Calculated properties

At the DFT-HSE06 level, LaNiPdAs₂ (I4̄m2, tetragonal) (ε_biax = +1.5% in the (110) plane) (remark: without LO-TO splitting) shows a highest Γ-point phonon frequency of 225 1/cm.
At the PET-OMAD-S (machine-learned potential) level, MgInAlSeS₃ (P1, triclinic) shows a G_Hill of 16.96 GPa, an isotropic Young's modulus in the Voigt–Reuss–Hill (VRH) scheme of 43.75 GPa, a highest Γ-point phonon frequency of the simulation cell of 436.7 1/cm, an energy of mixing ΔE_mix (reference states: MgInAlSe₄ and MgInAlS₄, both in space group I4̄) of 2.528 meV/atom, a Poisson's ratio (Voigt–Reuss–Hill average) of 0.289 and a longitudinal acoustic velocity (polycrystalline average) of 4.139 km/s.
At the HISS level, Zr₄V₂C₃ (P31m, trigonal) shows a V/N of 14.7 A^3/atom.
According to DFT-HSE06, BaS2 (Immm) (+3.6% biaxial strain in the (010) plane) has a calculated minimum direct band gap of 2.404 eV, a total energy per atom referenced to zero strain of 12.62 meV/atom and a mean in-plane stress σ∥ (positive = tensile) of 1.769 GPa.
At the DFT-r2SCAN level, 8H-SiC (P63mc) (at 2 GPa) shows an εs of 9.9. Experimentally, SiC (4H, P63mc) at ambient pressure has a static permittivity of 9.66 (300 K).
At the DFT-PBEsol level, La₄NiPt₃Zn₂ (Cm, monoclinic) shows a V/N of 21.5 A^3/atom.
At the optB86b-vdW level, Nb₂GaC (R3̄m, rhombohedral) shows a DOS within ~0.2 eV of EF of 0.450 states/eV per atom and an average Fermi velocity of 4.789 10⁵ m/s.
At the PBEsol+DMFT level, TiNbO₄ (I4̄m2, tetragonal) shows a max. long-lived d moment (PM state) of 0.810 μ_B and a max. d-shell μ_inst of 1.360 μ_B.
At the DFT-PBEsol level, Li₂YSbTe₃Se (Pm, monoclinic) shows a directionally averaged hole effective mass (harmonic mean) of 0.293 m0, a G_Hill of 19.67 GPa, an isotropic Young's modulus in the Voigt–Reuss–Hill (VRH) scheme of 49.74 GPa, a highest Γ-point phonon frequency of the simulation cell of 264.6 1/cm, an energy of mixing ΔE_mix (reference states: Li₂YSbTe₄ and Li₂YSbSe₄, both in space group P2/m) of -5.688 meV/atom and a Poisson's ratio (Voigt–Reuss–Hill average) of 0.264.
At the r²SCAN+D3(BJ) level, In₄GaAsP₄ (Imm2, orthorhombic) (remark: doubtful: it includes the strain energy of another functional's geometry) shows a ΔEf of -0.37 eV per atom.
At the DFT-r2SCAN level, Ti₆InSb₂ (P6̄2m, hexagonal) (remark: doubtful) shows an intrinsic resistivity at 300 K of 65.2 micro-ohm cm.
At the vdW-DF-C09 level, CuHg₂InSe₄ (I4̄, tetragonal) (ε_biax = +1% in the (001) plane) (remark: without LO-TO splitting) shows a highest Γ-point phonon frequency of 212 1/cm.
At the DFT-r2SCAN level, Mg₂CdZnS₄ (Amm2, orthorhombic) shows a CBM effective mass of 0.23 m0.
According to DFT-PBEsol, Rb₂K₂CdBi₂ (R3̄m, rhombohedral) has a V/N of 47.8 A^3/atom.
At the DFT-PBEsol level, Zn3HgS3Te (Pmm2) shows a V/N of 22.6 A^3/atom.
According to TPSS, ScAgTe₂ (P3m1, trigonal) has a calculated energy gap of 0.56 eV.
At the DFT-r2SCAN level, Cd₃As₂O₈ (P1̄, triclinic) (with the lattice vectors of Cu₃As₂O₈) shows an average nearest-neighbour interatomic distance of 1.757 angstrom and an average Cd-site bond length (4 nearest neighbors) of 2.158 angstrom.
According to optB88-vdW, Ni2AgIn3 (Cmmm) has a V/N of 19.3 A^3/atom.
At the PET-OMAD-S (machine-learned potential) level, Pd2Ag2Ga (Fmmm) shows a highest Γ-point phonon frequency of the simulation cell of 229.0 1/cm.
According to DFT-HSE06, Ti₆Mo₂Cu₃Ni (I4mm, tetragonal) has a ΔEf of -0.08 eV per atom.
At the evGW0@r²SCAN level, Ag₂CdSnBr₆ (R3, rhombohedral) (with the lattice vectors of Na₂CdSnBr₆) shows a calculated energy gap of 3.62 eV.
According to DFT (LDA), Mn₂AgAl₃ (P4/mmm, tetragonal) has a calculated energy gap of 0.00 eV.
According to Stillinger-Weber (force field), Cd3HgSe2Te2 (P3m1) has a bulk elastic modulus of 47 GPa.
At the DFT-r2SCAN level, wurtzite BeO (P63mc) (-2% biaxial strain in the (10-10) plane) (remark: without LO-TO splitting) shows a highest Γ-point phonon frequency of 918 1/cm. Measurements on unstrained BeO (bromellite, P63mc) find a highest zone-centre phonon of 1097 cm⁻¹ (Raman).
At the DFT-r2SCAN level, MgCd4Se5 (R3m) shows a calculated minimum direct band gap of 1.295 eV.
According to r²SCAN+SOC, ordered W₀.₅Mo₀.₅ (C2/m, monoclinic) (with the lattice vectors of TaMo) has a DOS within ~0.2 eV of EF of 0.477 states/eV per atom.
At the DFT-PBEsol level, Ge₂HfO₄ (P4₂/mbc, tetragonal) shows a G_Hill of 22.35 GPa, an isotropic Young's modulus in the Voigt–Reuss–Hill (VRH) scheme of 60.38 GPa, a C11 of 71.98 GPa, a C12 of 69.01 GPa and a C13 of 38.75 GPa.
At the DFT-PBEsol level, W₂MoSi (P4₂/mmc, tetragonal) shows a bulk elastic modulus of 287 GPa.
At the DFT-PBEsol level, NaLiH4O2BrI (Pm) (at 4 GPa) shows a V/N of 13.3 A^3/atom.
According to DFT-PBEsol, Cs4AgI3 (Cmmm) (at 2 GPa) has a calculated energy gap of 2.19 eV.
At the DFT-HSE06 level, TiPd₅Si₄ (P4/mmm, tetragonal) (with the lattice vectors of TiRu₅Si₄) shows a magnetization M of 0.10 μB/atom.
According to DFT-r2SCAN, CaZn2Si2 (I4/mmm) has a unit-cell parameter a of 4.203 angstrom, a c lattice constant of 10.12 angstrom, a mass density of 4.215 g/cm3, an average nearest-neighbour interatomic distance of 2.576 angstrom, a minimum first-shell distance around Ca of 3.194 angstrom and a longest center-to-vertex distance in the Ca coordination polyhedron of 3.290 angstrom. In experiments on it, a = 4.17, c = 10.58 Å.